{"compound": "orthorhombic Co2P", "system": "biaxially strained by -1.2% in the (100) plane", "method": "PET-OMat-S (machine-learned potential)", "energy relative to the unstrained cell [meV/atom]": 3.386, "mean in-plane stress, positive in tension [GPa]": -4.269}
{"compound": "Rb2PtC2", "space_group": "P-3m1", "method": "r²SCAN+rVV10", "remark": "doubtful", "hole mass (harmonic mean over directions) [m_e]": 0.405}
{"compound": "zirconium oxide ZrO2", "space_group": "P42/nmc, tetragonal", "system": "uniaxial [001] strain of +1.5%", "experiment": "unstrained ZrO2 (tetragonal, P42/nmc): highest zone-centre phonon 648 cm⁻¹ (powder, Raman spectroscopy)", "method": "rigid-ion Morse (force field)", "remark": "doubtful: this method may have relaxed the cell to another structure than the given one; without LO-TO splitting", "top optical phonon [cm⁻¹]": 717}
{"compound": "K3Cl2Br", "space_group": "P-6m2, hexagonal", "system": "P-6m2-ordered, unlike-pair fraction 25%", "method": "PBE", "volume [Å³ per atom]": 34}
{"compound": "TiNbWN3", "space_group": "P3m1", "method": "SevenNet-0 (machine-learned potential)", "elastic constant C44 [GPa]": 98.32, "Poisson's ratio (Hill average)": 0.402, "longitudinal speed of sound in a polycrystal [km/s]": 6.248, "transverse speed of sound in a polycrystal [km/s]": 2.530, "elastic Debye temperature [K]": 390.9}
{"compound": "CuAu-ordered GaP0.5As0.5", "system": "biaxially strained by -2% in the (001) plane", "experiment": "GaP0.5As0.5 (alloy, F-43m): smallest direct gap 2.04 eV (polycrystal, 1e+17 carriers per cm³, 300 K, electroreflectance)", "method": "GW (G0W0@LDA)", "calculated smallest direct gap [eV]": 1.722}
{"compound": "α-NaCoO2", "system": "-4.5% axial strain along [0001] at fixed cross-section", "experiment": "unstrained NaCoO2 (R-3m): highest zone-centre phonon 586 cm⁻¹ (powder, Raman scattering)", "method": "PBEsol", "remark": "without LO-TO splitting", "top optical phonon [cm⁻¹]": 600}
{"compound": "tungsten vanadium silicide W2VSi6", "space_group": "C2/m, monoclinic", "method": "PET-OMat-S (machine-learned potential)", "remark": "without LO-TO splitting", "top optical phonon [cm⁻¹]": 420}
{"compound": "Ag-In-Sn compound AgIn2Sn2", "space_group": "I4/mmm, tetragonal", "system": "uniaxial [110] strain of -1%", "method": "PBEsol", "volume [Å³ per atom]": 24}
{"compound": "rutile HfO2", "experiment": "HfO2 (monoclinic, P21/c): band gap 5.7 eV", "method": "LAK", "calculated band gap [eV]": 4.6}
{"compound": "Al4Se3S", "space_group": "P3m1", "system": "+0.5% uniaxial strain along [11-20]", "method": "PBE+D3(BJ)", "calculated band gap [eV]": 1.1}
{"compound": "GeSSe", "space_group": "C2, monoclinic", "method": "PBEsol", "volume [Å³ per atom]": 21}
{"compound": "ordered Ga0.5Al0.5As0.5Sb0.5", "space_group": "P3m1, trigonal", "method": "PET-OMat-S (machine-learned potential)", "elastic constant C44 [GPa]": 26.32, "Poisson's ratio (Hill average)": 0.254, "Vickers hardness (empirical estimate) [GPa]": 4.808, "longitudinal speed of sound in a polycrystal [km/s]": 4.599, "transverse speed of sound in a polycrystal [km/s]": 2.642, "elastic Debye temperature [K]": 292.3}
{"compound": "Ni3Sb", "space_group": "Pmmn", "system": "+2% uniaxial strain along [001]", "experiment": "Ni3Sb (Pmmn): a = 4.301, b = 5.35, c = 4.526 Å (diffraction, on the paper's own axes)", "method": "PBE", "lattice constant a [Å]": 4.259, "lattice constant b [Å]": 5.291, "lattice constant c [Å]": 4.635, "density [g/cm³]": 9.469, "mean distance to the nearest neighbour [Å]": 2.603, "shortest distance from Ni to its first shell of neighbours [Å]": 2.600}
{"compound": "theta-CuGa2", "system": "+4.5% biaxial strain in (001), no Poisson relaxation", "method": "PET-OMat-S (machine-learned potential)", "lowest optical phonon at the zone centre (negative if imaginary) [cm⁻¹]": 47.73}
{"compound": "Ni12PbSn3", "space_group": "P4/mmm", "method": "PBE", "net moment [μB per atom]": 0.0}
{"compound": "ordered PtNiGe0.5Si1.5", "space_group": "Pm, monoclinic", "system": "+1.5% axial strain along [010] at fixed cross-section", "method": "PBE", "density of states within about 0.2 eV of the Fermi level [states/eV per atom]": 0.246}
{"compound": "Ru6Ir", "space_group": "P-3m1", "system": "at 3 GPa", "method": "LDA", "density of states within about 0.4 eV of the Fermi level [states/eV per atom]": 0.809}
{"compound": "nickel palladium silicide NiPdSi2", "space_group": "Pmc21, orthorhombic", "method": "PBE", "energy of formation [eV per atom]": -0.5}
{"compound": "ZnGeN2", "space_group": "R3m, rhombohedral", "method": "PBE", "elastic constant C44 [GPa]": 68.26}
{"compound": "Co", "space_group": "Fm-3m", "system": "spins ferromagnetic", "experiment": "Co (fcc, Fm-3m): saturation moment per atom 1.751 μB (extrapolated from measurements above the hcp-fcc transformation)", "method": "LDA", "net moment [μB per atom]": 1.6}
{"compound": "AlB2-type HfB2", "system": "uniaxial [0001] strain of +0.8%", "method": "r2SCAN", "density of states within about 0.2 eV of the Fermi level [states/eV per atom]": 0.096, "energy relative to the unstrained cell [meV/atom]": 0.811, "uniaxial stress, positive in tension [GPa]": 3.427}
{"compound": "β′-AgZn", "space_group": "Pm-3m, cubic", "system": "biaxially strained by -0.75% in the (001) plane", "experiment": "unstrained AgZn (Pm-3m): volume 15.72 Å³/atom (diffraction)", "method": "r2SCAN", "volume [Å³ per atom]": 15}
{"compound": "Li2Ta2P3Cl3", "space_group": "Amm2", "method": "r2SCAN", "calculated band gap [eV]": 0.0}
{"compound": "GeTaCSn", "space_group": "R3m, rhombohedral", "method": "r2SCAN", "calculated band gap [eV]": 0.0}
{"compound": "InGaS3", "space_group": "C2/m", "system": "+2% biaxial strain in the (100) plane, other dimensions held", "method": "PBE", "mean electron mass [electron masses]": 0.10}
{"compound": "calcium fluoride CaF2", "space_group": "Fm-3m, cubic", "experiment": "volume 13.59 Å³/atom (diffraction)", "method": "PBEsol", "volume [Å³ per atom]": 13}
{"compound": "ZrGeSi2O8", "space_group": "I-4, tetragonal", "system": "biaxially strained by -0.75% in the (001) plane", "method": "PBEsol", "volume [Å³ per atom]": 9}
{"compound": "Al5GaAs4Sb2", "space_group": "P1", "method": "PBE", "calculated smallest direct gap [eV]": 0.847}
{"compound": "Sn2CO6", "space_group": "C2, monoclinic", "method": "PBE+rVV10L", "remark": "doubtful: it relaxed to a cell whose proportions differ from the given one's by over 8%", "volume [Å³ per atom]": 12}
{"compound": "ZnSiO3", "space_group": "R32, rhombohedral", "system": "uniaxial [0001] strain of +1.2%", "method": "LDA", "mean electron mass [electron masses]": 0.34}
{"compound": "Sn2CO2", "system": "sheet, +6% biaxial strain in its plane", "method": "PBEsol", "remark": "doubtful", "energy relative to the unstrained cell [meV/atom]": 51.12}